Computed values

DFT (LDA) predicts that orthorhombic Ge$_2$TeSe in Pmc2$_1$ (uniaxially strained by -2.4% along [100]) has a computed minimum vertical band gap of 0.528 eV.

DFT (LDA) predicts that trigonal In$_4$SbAs$_3$ in P3m1 has a computed band gap E$_g$ of 0.00 eV.

DFT (PBEsol) predicts that cristobalite-type BAsO4 in I-4 (+3% biaxial strain in the (110) plane, other dimensions held) has a mean nearest-neighbor separation of 1.519 Å, a shortest bond length from B to its first coordination sphere of 1.480 Å and a maximum first-shell bond length around boron of 1.480 Å.

Experimentally, HfO2 (monoclinic, P21/c) has a smallest direct gap of 5.61 eV (powder, 300 K, diffuse reflectance). GW (G0W0 from PBE) predicts that cubic HfO2 in Fm-3m has a computed minimum vertical band gap of 5.273 eV.

DFT (PBEsol) gives trigonal Ge$_3$Si$_3$N$_8$ in P31c ((0001) plane strained biaxially by +3%) an effective mass of electrons of 0.34 mₑ.

GFN1-xTB (tight binding) gives W3SnS3Se5 in P3m1 (remark: doubtful: it relaxed to a cell whose proportions differ from the given one's by over 8%) a V/N of 18.2 A^3/atom.

WC gives tetragonal Zr$_3$NbO$_8$ in P4/mmm (under an applied pressure of 4.5 GPa) (remark: doubtful) a D(E) averaged from about 0.4 eV below to about 0.4 eV above E$_F$ of 0.274 states/eV per atom.

DFT (PBEsol) gives rhombohedral RuFe$_3$Pb$_4$ in R3 (with the lattice vectors of RuFe$_3$Sn$_4$) (remark: doubtful) a magnetic moment per atom of 0.62 μB per atom.

PET-MAD-S 1.6 (machine-learned potential) predicts that Al5PAs3Sb in Cm has a bulk elastic modulus of 65 GPa.

PET-OMAD-S (machine-learned potential) predicts that GePb3 in P-4m2 has a V/N of 36.4 A^3/atom.

PBE+D3(BJ) gives monoclinic indium monosulfide in C2/m ((001) plane strained biaxially by +0.5%) a harmonic mean of the directional hole effective masses of 0.307 mₑ, an E$_{strained}$ − E$_{unstrained}$ of 0.303 meV/atom and an average in-plane stress (σ$_{xx}$ + σ$_{yy}$)/2 (tensile > 0) of 0.427 GPa.

PET-OMAD-S (machine-learned potential) predicts that trigonal Cd$_4$HgS$_5$ in P3m1 (P3m1 ordering, 20% unlike pairs) has a V/N of 24.9 A^3/atom.

GFN1-xTB (tight binding) gives rhombohedral Ge$_4$Si$_3$ in R3m a V/N of 23.3 A^3/atom.

As measured, unstrained Ti5Sn3 (D8_8, P63/mcm) has a = 8.05, c = 5.45 Å. DFT (PBE) gives hexagonal Ti$_5$Sn$_3$ in P6$_3$/mcm ((0001) plane strained biaxially by -1.2%) a length of lattice vector a of 7.981 Å, a cell parameter along the c axis of 5.475 Å, a density of 6.549 g/cm^3, a mean nearest-neighbor separation of 2.737 Å, a shortest bond length from Sn to its first coordination sphere of 2.736 Å and a maximum first-shell bond length around tin of 3.233 Å.

HSE06@PBE predicts that orthorhombic HfZr$_3$O$_8$ in Pmm2 (strained +6.75% in shear between [100] and [010]) has a computed band gap E$_g$ of 5.80 eV.

DFT (PBEsol) gives tetragonal Y$_5$Ni$_2$Bi in I4/mcm ((001) plane strained biaxially by +1.2%) (remark: doubtful: the average over energy may be far from the value at the Fermi level itself, and can even change the other way) a D(E) averaged from about 0.4 eV below to about 0.4 eV above E$_F$ of 1.033 states/eV per atom.

DFT (PBEsol) predicts that HfZrVSe6 in P3m1 has a magnetic moment per atom of 0.21 μB per atom.

DFT (r2SCAN) predicts that Ba2ZrVO6 in I4/mmm has a magnetic moment per atom of 0.10 μB per atom.

hybrid DFT (HSE06) predicts that rhombohedral Bi$_2$FeAlO$_6$ in R3 (uniaxially strained by +2.4% along [1$\bar{1}$00]) (remark: not the ground state) has a highest spin moment of any atom of 4.187 Bohr magnetons.

SevenNet-l3i5 (machine-learned potential) gives tetragonal PbAl$_2$ZrO$_6$ in I$\bar{4}$2m a ΔE$_f$ of -2.53 eV/atom.

GW (G0W0 from PBE) gives Ga2BN3 in R3 a computed band gap E$_g$ of 3.97 eV.

PET-OMAD-S+D3(BJ) (machine-learned potential) gives trigonal Hg$_3$SeTe$_2$ in P3m1 a ΔE$_f$ of -0.06 eV/atom.

PET-MAD-S 1.6 (machine-learned potential) predicts that rhombohedral WTi$_2$V$_2$C$_5$ in R3m has a ΔE$_f$ of -0.64 eV/atom.

DFT (r2SCAN) predicts that tetragonal tungsten dioxide in P4$_2$/mnm (with the lattice vectors of SnO$_2$) has a lowest q = 0 optical phonon frequency ν$_{opt}$ (minus sign if imaginary) of -369.1 cm^-1.

PET-MAD-S 1.6 (machine-learned potential) gives a sheet of Ge$_2$CO$_2$ (biaxial strain ε$_∥$ = -3%) an E$_{strained}$ − E$_{unstrained}$ of 20.82 meV/atom and a mean in-plane 2D stress (positive = tensile) of -6.149 N/m.

GW (G0W0 from LDA) predicts that CaMg2Bi2 in P-3m1 has a computed band gap E$_g$ of 1.05 eV.

MS2 gives a sheet of InGaSSe (+1% biaxial strain in its plane) an effective mass of electrons of 0.22 mₑ.

In experiments on VN (Fm-3m), the formation enthalpy is -217 kJ/mol (298 K). DFT (LDA) predicts that hexagonal vanadium nitride in P6$_3$/mmc (relaxed from P63/mmc) (remark: doubtful: it includes the strain energy of another functional's geometry) has a ΔE$_f$ of -1.58 eV/atom.

DFT (PBE) gives Zr2Si3Ge5 in R3m a density of 4.276 g/cm^3, a mean nearest-neighbor separation of 2.487 Å, a length of lattice vector a of 4.007 Å, a cell parameter along the c axis of 52.77 Å and an avg. NN distance at the Zr site (4 neighbors) of 2.650 Å.

As measured, CuCrO2 (R-3m) has an ordered moment of 2.8 μB (single crystal, for Cr, 5 K, neutron diffraction). DFT (PBEsol) gives CuCrO2 in C2/m a highest spin moment of any atom of 2.262 Bohr magnetons.

DFT (PBE) gives cubic Pt$_4$C in Pm$\bar{3}$m a V/N of 14.4 A^3/atom.

DFT (PBE) gives Re2Co21B6 in Fm-3m a highest spin moment of any atom of 1.710 Bohr magnetons.